Calculated properties

Compound  Symmetry  System  Theory  Remark  Result  experimental value
Sn3Ge3C4  R3m  -  GGA-PBEsol  -  density of states within about 0.2 eV of the Fermi level 0.318 states/eV per atom  -
NiAs-type IrSn  -  -  DFT-LDA  -  density of states within about 0.2 eV of the Fermi level 0.384 states/eV per atom; mean Fermi velocity 7.933 10⁵ m/s  -
Ni₂CuAl  No. 139  (001) in-plane biaxial strain of -1%  rev-vdW-DF2  -  density of states within about 0.2 eV of the Fermi level 0.344 states/eV per atom; mean Fermi velocity 6.564 10⁵ m/s; energy relative to the unstrained cell 1.082 meV/atom; mean in-plane stress, positive in tension -1.299 GPa  -
La₂Co₂Al  No. 71  -  r2SCAN+rVV10  -  density of states within about 0.2 eV of the Fermi level 0.751 states/eV per atom  -
Fe₂BC  No. 38  -  GGA-PBEsol  -  density of states within about 0.2 eV of the Fermi level 0.830 states/eV per atom; mean Fermi velocity 2.324 10⁵ m/s; spin polarisation near the Fermi level -42.69 %; shear modulus (Hill average) 119.4 GPa; Young's modulus (Hill average) 318.0 GPa; largest spin moment on one atom 1.176 μB  -
ZrCuSi2  P4/nmm  -  r²SCAN  -  density of states within about 0.2 eV of the Fermi level 0.390 states/eV per atom  -
ZrTaC  No. 160  -  DFT-LDA  -  density of states within about 0.2 eV of the Fermi level 0.626 states/eV per atom; mean Fermi velocity 4.067 10⁵ m/s  -
LaRh₂B₂O  No. 139  [110], [001] shear strain component = +3%  HSE  -  density of states within about 0.2 eV of the Fermi level 0.278 states/eV per atom; energy relative to the unstrained cell 3.261 meV/atom; shear stress 2.852 GPa  -
Hf₃MoC₂Si₂  No. 156  -  HSE  -  density of states within about 0.2 eV of the Fermi level 0.261 states/eV per atom  -
eta-Ti₃N₂  No. 166  under 15 GPa pressure  r²SCAN  -  density of states within about 0.2 eV of the Fermi level 0.380 states/eV per atom  -
CrNi₂  No. 71  at the lattice parameters of MoNi₂  GGA-PBEsol  -  density of states within about 0.2 eV of the Fermi level 1.062 states/eV per atom; mean Fermi velocity 2.504 10⁵ m/s  -
ScNbMoGa  P4mm  +1% biaxial strain in the (110) plane  r²SCAN  -  density of states within about 0.2 eV of the Fermi level 0.646 states/eV per atom; mean Fermi velocity 3.431 10⁵ m/s; energy relative to the unstrained cell 2.014 meV/atom; mean in-plane stress, positive in tension 1.836 GPa  -
VRh₂Cu  No. 40  at the lattice parameters of VRh₂Pt  vdW-DF-cx  -  density of states within about 0.2 eV of the Fermi level 0.639 states/eV per atom  -
IrAu3  I4/mmm  -  r2SCAN+rVV10  -  density of states within about 0.2 eV of the Fermi level 1.006 states/eV per atom; mean Fermi velocity 2.782 10⁵ m/s; Drude plasma energy (mean over directions) 4.333 eV; Drude plasma energy (in the basal plane) 4.571 eV; Drude plasma energy (along c) 3.814 eV; resistivity times mean free path, ρλ (mean over directions) 11.44 10⁻¹⁶ Ω m²  -
copper (Cu)  -  uniaxial [110] strain of +2%  HSE  -  density of states within about 0.2 eV of the Fermi level 0.225 states/eV per atom; mean Fermi velocity 14.50 10⁵ m/s  -
MgNiO₂  No. 141  (001) in-plane biaxial strain of -1%  AM05+SOC  not the ground state  density of states within about 0.2 eV of the Fermi level 0.418 states/eV per atom; largest spin moment on one atom 1.088 μB; largest orbital moment on one atom, in size 0.092 μB  -
MgGe₂  No. 166  -  DFT-LDA  -  density of states within about 0.2 eV of the Fermi level 0.260 states/eV per atom; mean Fermi velocity 8.066 10⁵ m/s  -
Ga₃NAs₂  No. 156  (101̄0) in-plane biaxial strain of -1.2%  rSCAN  -  density of states within about 0.2 eV of the Fermi level 0.071 states/eV per atom  -
RuPt₄  No. 87  -  HSE  -  density of states within about 0.2 eV of the Fermi level 0.807 states/eV per atom; shear modulus (Hill average) 112.2 GPa; Young's modulus (Hill average) 298.8 GPa; elastic constant C11 428.9 GPa; elastic constant C12 218.0 GPa; elastic constant C13 235.6 GPa  -
SrMnGe  No. 129  uniaxial [001] strain of +2%  GGA-PBEsol  -  density of states within about 0.2 eV of the Fermi level 0.670 states/eV per atom; spin polarisation near the Fermi level -32.15 %; largest spin moment on one atom 2.299 μB; energy relative to the unstrained cell 0.903 meV/atom; uniaxial stress, positive in tension 0.560 GPa  unstrained SrMnGe (P4/nmm): ordered moment 3.29 μB (for Mn, at a low temperature, by neutron diffraction)
TiPtAuLi  I-4m2  -  MS2  -  density of states within about 0.2 eV of the Fermi level 0.625 states/eV per atom; mean Fermi velocity 5.423 10⁵ m/s  -
ScCu₄In  No. 216  -  MS-PBEl  -  density of states within about 0.2 eV of the Fermi level 0.102 states/eV per atom  -
niobium monosulfide (NbS)  No. 109  -  optB86b-vdW  -  density of states within about 0.2 eV of the Fermi level 0.586 states/eV per atom; mean Fermi velocity 4.467 10⁵ m/s  -
NiAs-type SnCu  P63/mmc  +1.5% shear strain between [0001] and [11-20]  rMS-RPBEl  -  density of states within about 0.2 eV of the Fermi level 0.327 states/eV per atom; mean Fermi velocity 11.64 10⁵ m/s; energy relative to the unstrained cell 0.636 meV/atom; shear stress 0.763 GPa  -
β′-TiCu₄  -  -  DFT-LDA  -  density of states within about 0.2 eV of the Fermi level 0.527 states/eV per atom  -
Ag4AuSn  C2  -  DFT-LDA  -  density of states within about 0.2 eV of the Fermi level 0.250 states/eV per atom  -
Ir₂CuAl₄  No. 166  -  DFT-LDA  -  density of states within about 0.2 eV of the Fermi level 0.264 states/eV per atom  -
ordered Ga₀.₂₅Al₀.₇₅  No. 12  -  r²SCAN  -  density of states within about 0.2 eV of the Fermi level 0.370 states/eV per atom; mean Fermi velocity 12.78 10⁵ m/s; Drude plasma energy (mean over directions) 11.86 eV; resistivity times mean free path, ρλ (mean over directions) 5.546 10⁻¹⁶ Ω m²  -
Mo2CuB2  Immm  -  r²SCAN  -  density of states within about 0.2 eV of the Fermi level 0.350 states/eV per atom; Drude plasma energy (mean over directions) 4.714 eV; resistivity times mean free path, ρλ (mean over directions) 11.34 10⁻¹⁶ Ω m²  -
PdIn2  Fm-3m  -  DFT-LDA  -  density of states within about 0.2 eV of the Fermi level 0.364 states/eV per atom; mean Fermi velocity 11.93 10⁵ m/s; shear modulus (Hill average) 28.83 GPa; Young's modulus (Hill average) 79.00 GPa; elastic constant C11 136.5 GPa; elastic constant C12 83.86 GPa  -
Ti2NbZn  Fm-3m  -  HSE  -  density of states within about 0.2 eV of the Fermi level 0.776 states/eV per atom; mean Fermi velocity 3.732 10⁵ m/s  -
InSn  No. 59  -  SG4  -  density of states within about 0.2 eV of the Fermi level 0.465 states/eV per atom  -